Simulation summary

We ran SevenNet-l3i5 (machine-learned potential) on MnF<sub>3</sub> (#221) and found that its cell volume per atom is 15 Å³/atom. Experiment gives MnF3 (C2/c) a volume of 12.55 Å³/atom (diffraction).

We ran mBEEF on Zr<sub>2</sub>Si (#140) and found that its cell volume per atom is 19 Å³/atom. Experimentally, it has a volume of 19.39 Å³/atom (diffraction).

We ran r2SCAN-L on NiAs-type AlAs (#194) (-1.2% biaxial strain in the (0001) plane) and found that its cell volume per atom is 18 Å³/atom. Experimentally, unstrained AlAs (F-43m) has a volume of 22.67 Å³/atom (diffraction).

We ran HSE12 on Pb2SnSTeSe (#5) and found that its cell volume per atom is 30 Å³/atom.

We ran mBEEF on LaFe<sub>2</sub>Al (#166) and found that its cell volume per atom is 19 Å³/atom.

When W<sub>2</sub>SiGe<sub>3</sub> (#5) is calculated with r2SCAN, the cell volume per atom is 15 Å³/atom.

When Ta3Ru4Cu (Pmmm) (+4.5% uniaxial strain along [001]) is calculated with HSE06, the cell volume per atom is 15 Å³/atom.

We ran PBEsol on Ti<sub>3</sub>Ir<sub>2</sub>CoAl<sub>3</sub> (#189) and found that its cell volume per atom is 14 Å³/atom.

We ran PET-OMat-S (machine-learned potential) on RhCoP (P4/nmm) and found that its cell volume per atom is 12 Å³/atom.

We ran r2SCAN on Sr<sub>2</sub>ZnO<sub>3</sub> (#62) (+1% biaxial strain in the (100) plane) and found that its cell volume per atom is 15 Å³/atom.

When BaSr<sub>2</sub>Bi<sub>2</sub> (#164) is calculated with PBEsol, the cell volume per atom is 41 Å³/atom.

When BaRuAs (P4/nmm) (-2% biaxial strain in the (001) plane) is calculated with PET-OMat-S (machine-learned potential), the cell volume per atom is 29 Å³/atom.

When MgIn2O4 (Cmcm) is calculated with SG4, the cell volume per atom is 12 Å³/atom.

We ran SevenNet-0 (machine-learned potential) on ZrMoZn4 (F-43m) and found that its cell volume per atom is 15 Å³/atom.

When LaLuY2O6 (Pm) (+0.5% uniaxial strain along [100]) is calculated with PET-OMAD-S (machine-learned potential) (remark: doubtful: it relaxed to a cell whose proportions differ from the given one's by over 8%), the cell volume per atom is 14 Å³/atom.

We ran vdW-DF3-opt1 on GeF4 (I-43m) (at 3 GPa) and found that its cell volume per atom is 13 Å³/atom. When GeF4 (I-43m) at ambient pressure is measured, the volume is 16.50 Å³/atom (diffraction).

We ran PBEsol+D3(BJ) on CsKCaH<sub>4</sub> (#107) and found that its cell volume per atom is 20 Å³/atom.

We ran SG4 on MoPt2-type VPt<sub>2</sub> (-2.25% biaxial strain in the (010) plane) and found that its cell volume per atom is 14 Å³/atom. In the lab, unstrained VPt2 (Immm) shows a volume of 14.39 Å³/atom (diffraction).

We ran LDA on TaNbCo<sub>2</sub>Ge<sub>2</sub> (#115) and found that its cell volume per atom is 15 Å³/atom.

We ran SG4 on CaYNi<sub>2</sub> (#123) and found that its cell volume per atom is 19 Å³/atom.

We ran SCAN on L12 ScRh<sub>3</sub> and found that its cell volume per atom is 15 Å³/atom. As measured, ScRh3 (Pm-3m) has a volume of 14.83 Å³/atom (diffraction).

When CuCd<sub>2</sub> (#225) is calculated with HISS, the cell volume per atom is 21 Å³/atom.

When Co<sub>2</sub>WSi<sub>2</sub> (#69) is calculated with r2SCAN+rVV10, the cell volume per atom is 12 Å³/atom.

We ran mBEEF on Ba<sub>2</sub>OsBiO<sub>6</sub> (#148) (at 1.5 GPa) (remark: not the ground state) and found that its cell volume per atom is 15 Å³/atom.